With PBEsol, we obtain for FeMgSrH6 (F-43m) (lattice parameters set to CaMgFeH6 values) a lowest zone-center optical phonon frequency (negative if imaginary) of 187.9 cm^-1, an average ε_∞ of 5.646, a static refractive index n(0) averaged over directions of 2.376 and an optical birefringence (extraordinary minus ordinary) of 0.000.

Calculations on ZrSb2 (Fddd) (-1.5% equibiaxial strain in (100)) with PBE yield a lattice constant a of 5.696 Å, a cell parameter along the b axis of 9.251 Å, a cell length c of 10.52 Å, a theoretical density of 8.024 g/cm^3, an average nearest-neighbor distance of 3.057 Å and a shortest Sb–X distance (X in the first shell) of 3.057 Å.

Calculations on W (Fm-3m) with PBEsol yield a V/N of 16.0 Å³/atom. Experimentally, W (Im-3m) has a volume of 15.85 Å³/atom (diffraction).

With PET-OMAD-S (machine-learned potential), we obtain for TiK4Se4 (P-43m) a lowest zone-center optical phonon frequency (negative if imaginary) of 38.96 cm^-1.

With GW (G0W0 from PBE), we obtain for CaCl2 (Fm-3m) (+3.38% shear deformation between [110] and [001]) a theoretical E_g^dir of 7.747 eV. Measurements on unstrained CaCl2 (Pnnm) find a band gap of 10.5 eV (single crystal, XPS and quantum yield).

With RPBE, we obtain for Al2CuCo (P-6m2) (remark: doubtful) an average Fermi velocity of 4.321 10⁵ m/s.

With PBE, we obtain for Hf2ZrC3 (C2/m) a V/N of 12.8 Å³/atom.

Calculations on HfZrPb2O6 (P4/mmm) (lattice parameters set to Pb2ZrTiO6 values) with MACE-MPA-0 (machine-learned potential) yield a Voigt–Reuss–Hill shear modulus of 90.87 GPa, a Hill-averaged Young's modulus of 239.0 GPa, a second-order elastic constant C11 of 336.6 GPa, a second-order elastic constant C12 of 203.3 GPa, a second-order elastic constant C13 of 120.3 GPa and a second-order elastic constant C33 of 381.2 GPa.

With LDA, we obtain for MnCoFe2 (Imm2) (remark: doubtful: it includes the strain energy of another functional's geometry) an E_form of -0.09 eV/atom.

Calculations on GeSiO4 (Cmmm) (+0.8% equibiaxial strain in (001)) with rigid-ion Morse (force field) yield a V/N of 9.0 Å³/atom.

With optB88-vdW, we obtain for Co5C8 (F-43m) a highest spin magnetic moment among all atomic sites of 0.001 Bohr magnetons.

With PBEsol, we obtain for AlInN2 (C2) (lattice parameters set to GaAlN2 values) a theoretical E_g^dir of 1.859 eV. When Al0.5In0.5N (alloy, wurtzite, P63mc) is measured, the optical gap is 2.56 eV (film, sputtered on sapphire, degenerate n-type 10^20-10^21 cm-3, Burstein-Moss shifted).

With PBE+D3(BJ), we obtain for InVS2Se2 (Cm) (+1.5% uniaxial strain along [001]) a net magnetic moment μ of 0.33 Bohr magnetons per atom.

Calculations on Pb5Mg3Se2Te6 (Cm) with PBE yield a theoretical bandgap of 0.61 eV.

With PBE, we obtain for InTlNP (R3m) (remark: doubtful) an average Fermi velocity of 3.880 10⁵ m/s.

Calculations on Cu2NiCo (P4mm) (under biaxial strain of -3.6% in the (001) plane, other dimensions fixed) with PBEsol yield a net magnetic moment μ of 0.46 Bohr magnetons per atom.

With HSEsol, we obtain for a 2D slab of MoHfSe2Te2 (remark: doubtful: differences from other cells or methods may come from unequal k-meshes, smearings or other settings) a highest spin magnetic moment among all atomic sites of 1.541 Bohr magnetons.

Calculations on ZrSr2GeO6 (C2/m) with PBE yield an average electron effective mass of 0.46 m₀.

Calculations on AlRu3HfN3 (P-6m2) (lattice parameters set to HfTi3AlN3 values) with LAK yield a density of states within about 0.4 eV of the Fermi energy of 0.491 states/eV per atom.

With PBE, we obtain for Ba2OTe (R-3m) a V/N of 31.7 Å³/atom. Experiment gives Ba2OTe (P4/nmm) a volume of 31.49 Å³/atom (200 K, diffraction).

Calculations on Hf3BC2 (I4/mmm) (under 4 GPa) with rev-vdW-DF2 yield a density of states within about 0.2 eV of the Fermi energy of 0.268 states/eV per atom.

Calculations on Sn2InAu (P-3m1) with PBE yield a Debye temperature from elastic wave velocities of 133.1 K.

With PET-OMat-S (machine-learned potential), we obtain for Heusler SnNiCu2 an E_form of 0.03 eV/atom. When SnNiCu2 (alloy, Fm-3m) is measured, the formation enthalpy is -56.39 kJ/mol, or -0.1461 eV/atom (298 K, tin solution drop calorimetry).

Calculations on SnZnAg2Te4 (I-42m) (ε_[001] = -4.5%, uniaxial) with PBEsol yield a lattice constant a of 6.355 Å, a cell length c of 12.19 Å, a theoretical density of 6.138 g/cm^3, an average nearest-neighbor distance of 2.685 Å, a shortest Ag–X distance (X in the first shell) of 2.704 Å and a distance from Ag to its farthest first-shell neighbor of 2.704 Å.